Calculated properties

HfMoGe (Pnma, No. 62), +3% biaxial strain in the (100) plane by DFT (r2SCAN) -> minimum optical phonon frequency ω_min at the Γ point (imaginary modes negative) 77.00 cm-1
MoWOF8 (Cm, No. 8) by rVV10 (remark: doubtful: the cells may be in different spin or electronic states, so their differences needn't come from the stated change) -> highest phonon frequency at q = 0 for the cell used in the calculation 785.0 cm-1, enthalpy of mixing ΔH_mix from the C2/m end members W2OF8 and Mo2OF8 -34.03 meV/atom
L21 TiCu2Al, +1.5% uniaxial strain along [110] by SCAN -> calculated band-gap energy 0.00 eV
Ge3SiC4 (Pm, No. 6) by optB88-vdW -> electronic density of states near the Fermi level (within about 0.2 eV) 0.228 states/eV per atom
Sc4PSe3 (Pm-3m), -2% biaxial strain in the (111) plane by DFT-LDA (remark: doubtful) -> electronic density of states near the Fermi level (within about 0.2 eV) 0.435 states/eV per atom
Cu3Au-type PtCu3 by PET-OMAD-S (machine-learned potential) (remark: without LO-TO splitting) -> highest optical phonon frequency at Γ 234 cm-1
Ag2Sb (Fm-3m, No. 225), on the lattice of Rh2Sb by DFT (PBEsol) -> calculated band-gap energy 0.00 eV
GaB2AlN3As (Pm) by vdW-DF-cx (remark: doubtful: it includes the strain energy of another functional's geometry) -> formation energy per atom -0.47 eV per atom
double perovskite strontium aluminum tantalate, at 2 GPa by DD-PBE0 -> calculated band-gap energy 5.77 eV
LaZnSi (I-4m2, No. 119) by MACE-MPA-0 (machine-learned potential) -> formation energy per atom -0.64 eV per atom
C15 ZrCo2 (Fd-3m, No. 227) by DFT (r2SCAN) -> calculated band-gap energy 0.00 eV
VRh7 (Fm-3m, No. 225) by GFN1-xTB (tight binding) -> longitudinal sound speed in the polycrystalline material 5.464 km s⁻¹, transverse wave speed c_T in a polycrystalline solid 3.201 km s⁻¹, Debye temperature Θ_D from the average sound velocity 445.8 K
Cd2HgZnS4 (R3m), +2% uniaxial strain along [1-100] by DSH+SOC -> calculated minimum direct band gap 1.894 eV
MgCdHg2Se4 (I-42m, No. 121) by GW (G0W0 from r2SCAN) -> calculated band-gap energy 1.10 eV
GaAl3P3Sb (Amm2, No. 38) by AM05 -> calculated band-gap energy 0.41 eV
1T-zirconium ditelluride (P-3m1, No. 164), +2% uniaxial strain along [11-20] by rVV10 -> electronic density of states near the Fermi level (within about 0.2 eV) 0.304 states/eV per atom, average electron speed at the Fermi level 4.003 10⁵ m/s, elastic strain energy 2.250 meV/atom, uniaxial tensile stress (negative in compression) 1.175 GPa
ZrRuGa (P-62m, No. 189) by DFT (PBEsol) -> formation energy per atom -0.65 eV per atom
ScPb (Cmcm, No. 63) by DFT (r2SCAN) -> electronic density of states near the Fermi level (within about 0.2 eV) 0.576 states/eV per atom, average electron speed at the Fermi level 4.497 10⁵ m/s
Hg4LaCd (P4/mmm, No. 123) by DFT (PBEsol) -> elastic stiffness constant C33 94.56 GPa, elastic stiffness constant C44 14.98 GPa, Poisson's ratio (Hill) 0.433
InAl4P4Sb (R3m, No. 160), -1.5% uniaxial strain along [11-20] by PET-OMat-S (machine-learned potential) -> minimum optical phonon frequency ω_min at the Γ point (imaginary modes negative) 38.57 cm-1
Ca2Ag6AlGa3 (P-6m2, No. 187) by DFT (r2SCAN) (remark: without LO-TO splitting) -> highest optical phonon frequency at Γ 293 cm-1
Rb2PbCd2Te4 (C2/m, No. 12), on the lattice of Rb2PbCd2Se4 by HISS -> calculated minimum direct band gap 1.967 eV
HT-lithium cobalt oxide by vdW-DF-C09 -> cell volume per atom 8.0 A^3/atom [expt.: volume = 8.04 Å³/atom (298 K, diffraction)]
Ta4NiIr7 (C2/m, No. 12), -1% biaxial strain in the (001) plane by DFT (PBEsol) -> cell volume per atom 14.6 A^3/atom
NaLiZrSe3 (C2/m, No. 12) by PET-MAD-S 1.6 (machine-learned potential) -> minimum optical phonon frequency ω_min at the Γ point (imaginary modes negative) 55.99 cm-1
Ba4Sr6PdPt (C2/m, No. 12) by PET-OMAD-S (machine-learned potential) -> formation energy per atom -0.26 eV per atom
Cs2Ag2ZnHgSe4 (C222, No. 21) by DFT (PBEsol) (remark: doubtful: it relaxed to a cell whose proportions differ from the given one's by over 8%) -> reciprocal of the direction-averaged inverse hole effective mass 0.321 m_e, highest phonon frequency at q = 0 for the cell used in the calculation 171.6 cm-1, enthalpy of mixing ΔH_mix from the I-4m2 end members CsAgHgSe2 and CsAgZnSe2 -9.588 meV/atom
Hg2STe (P3m1, No. 156) by Stillinger-Weber (force field) (remark: without LO-TO splitting) -> highest optical phonon frequency at Γ 330 cm-1
Tl2SrPbBr6 (R3, No. 146) by DFT (PBEsol) -> CBM effective mass 1.02 m_e
In3AlAs2Bi2 (P3m1, No. 156), on the lattice of In3AlAs2Sb2 by vdW-DF-cx -> calculated band-gap energy 0.00 eV
NaYW2O8 (I-4, No. 82) by MS-B86bl -> reciprocal of the direction-averaged inverse hole effective mass 2.351 m_e
In2AlGa3Sb6 (P1, No. 1) by MACE-MPA-0 (machine-learned potential) -> minimum optical phonon frequency ω_min at the Γ point (imaginary modes negative) 42.11 cm-1